Simulation summary

We ran an optimally tuned hybrid on cubic beryllium diboride (BeB$_2$) [F$\bar{4}$3m, #216] and found that its calculated band gap is 1.44 eV.

We ran hybrid DFT (HSE06) on SnS [P213] and found that its calculated band gap is 1.35 eV. Experiment gives SnS (orthorhombic, Pnma) a band gap of 1.08 eV (single crystal, 300 K, indirect, optical absorption).

We ran hybrid DFT (HSE06) on cubic titanium dioxide (TiO$_2$) [Pn$\bar{3}$m, #224] and found that its calculated band gap is 4.38 eV. As measured, TiO2 (TiO2(B)) has a band gap of 3.0 eV (n-type).

We ran an optimally tuned hybrid with spin-orbit coupling on tetragonal LaTeCl [P4/nmm, #129] and found that its calculated band gap is 1.18 eV.

We ran DD-r²SCANH with spin-orbit coupling on InGa3N4 [P-43m] and found that its calculated band gap is 2.44 eV. Measurements on InGa3N4 (alloy, P63mc) find a band gap of 2.55 eV (film, 105 nm, 295 K, optical transmission).

We ran DD-r²SCANH with spin-orbit coupling on orthorhombic hafnium carbodiimide (Hf(CN$_2$)$_2$) [Fddd, #70] and found that its calculated band gap is 4.12 eV.

We ran GW (G0W0 from r²SCAN) on tetragonal lithium metaborate and found that its calculated band gap is 10.83 eV. When LiBO2 (P21/c) is measured, the optical gap is 7.56 eV (vacuum-UV transmission cutoff).

We ran hybrid DFT (HSE06) on trigonal Zn$_2$MgP$_2$ [P$\bar{3}$m1, #164] and found that its calculated band gap is 1.24 eV.

When trigonal Ti$_4$Si$_2$N$_7$ [P$\bar{3}$m1, #164] is calculated with DFT (r2SCAN), the calculated band gap is 0.00 eV.

We ran DFT (r2SCAN) on monoclinic Ti$_2$DyLaO$_5$S$_2$ [C2/m, #12] (remark: 4f levels left out) and found that its calculated band gap is 1.20 eV.

We ran hybrid DFT (HSE06) on Sr3PbSe2S2 [P4/mmm] and found that its calculated band gap is 1.76 eV.

We ran hybrid DFT (HSE06) on monoclinic CrMnSe$_2$ [C2/m, #12] and found that its calculated band gap is 1.51 eV.

When orthorhombic NbYO$_3$ [Pca2$_1$, #29] is calculated with DD-r²SCANH with spin-orbit coupling, the calculated band gap is 2.45 eV.

We ran hybrid DFT (HSE06) on orthorhombic CdHgAsBr [Pmma, #51] and found that its calculated band gap is 2.01 eV.

We ran r²SCAN+rVV10 on orthorhombic PbPoTe [Fmmm, #69] and found that its calculated band gap is 0.00 eV.

We ran GW (G0W0 from r²SCAN) on triclinic Be$_2$LiCsI$_3$BrCl$_2$ [P1, #1] and found that its calculated band gap is 6.68 eV.

When HfTi3NbN5 [R3m] is calculated with DFT (r2SCAN), the calculated band gap is 0.00 eV.

We ran hybrid DFT (HSE06) on orthorhombic IrBeSbSe$_2$ [Pca2$_1$, #29] and found that its calculated band gap is 2.13 eV.

When cubic Zn$_3$MgSe$_4$ [P$\bar{4}$3m, #215] is calculated with hybrid DFT (HSE06), the calculated band gap is 2.64 eV.

When cubic strontium subnitride (Sr$_2$N) [Fd$\bar{3}$m, #227] is calculated with optB86b-vdW, the calculated band gap is 0.00 eV.

We ran DFT (r2SCAN) on hexagonal NbTaN$_2$ [P$\bar{6}$m2, #187] and found that its calculated band gap is 0.00 eV.

We ran hybrid DFT (HSE06) on orthorhombic Bi$_2$O$_5$Te [Cmc2$_1$, #36] and found that its calculated band gap is 3.69 eV. In experiments on Bi2O5Te (Aem2), the band gap is 3.21 eV.

When B3 beryllium telluride is calculated with DD-r²SCANH with spin-orbit coupling, the calculated band gap is 2.72 eV. When it is measured, the band gap is 2.7 eV (zincblende).

When LiTiRhSi [F-43m] is calculated with hybrid DFT (HSE06), the calculated band gap is 1.82 eV.

We ran hybrid DFT (HSE06) on B2 calcium telluride and found that its calculated band gap is 0.37 eV. In experiments on CaTe (Fm-3m), the optical gap is 4.1 eV.

We ran hybrid DFT (HSE06) on monoclinic SnAl$_4$K$_2$Te$_8$ [C2, #5] and found that its calculated band gap is 2.16 eV.

We ran evGW0 on monoclinic iridium diphosphide (IrP$_2$) [P2$_1$/c, #14] and found that its calculated band gap is 1.24 eV. In experiments on it, the optical gap is 1.0 eV (arsenopyrite, powder, 295 K, approximate, diffuse reflectance).

When trigonal dysprosium oxysulfide (Dy$_2$O$_2$S) [P$\bar{3}$m1, #164] is calculated with hybrid DFT (HSE06) (remark: 4f levels left out), the calculated band gap is 4.09 eV.

When tetragonal MnBi$_2$O$_4$ [P4$_2$/mbc, #135] is calculated with r²SCAN+U, the calculated band gap is 1.49 eV.

We ran r²SCAN+U on CuMnPt2O7 [P-1] and found that its calculated band gap is 0.45 eV.

We ran hybrid DFT (HSE06) on CaSnSe2 [P4/mmm] (remark: without spin-orbit coupling) and found that its calculated band gap is 0.00 eV.

We ran G0W0 with spin-orbit coupling on monoclinic Sr$_8$Be$_2$GeSi$_5$O$_{28}$B$_4$ [P2, #3] and found that its calculated band gap is 7.57 eV.